Within DFT-r2SCAN, AlSr2NbO6 [P4/mmm] is found to have a density ρ of 5.392 g/cc, an avg. NN distance r$_{NN}$ of 2.084 angstrom, a unit-cell parameter a of 3.932 angstrom, a c lattice constant of 7.792 angstrom and a mean distance between the strontium site and the 2 closest atoms of 2.597 angstrom.
Experiment gives unstrained AgCd2GaSe4 (Pmn21) a band gap of 1.7 eV (293 K, optical absorption edge). AgCd2GaSe4 [Cm] (+2% biaxial strain in the (010) plane) was studied in r2SCANh, where its computed direct gap E$_{g}$,dir equals 0.538 eV.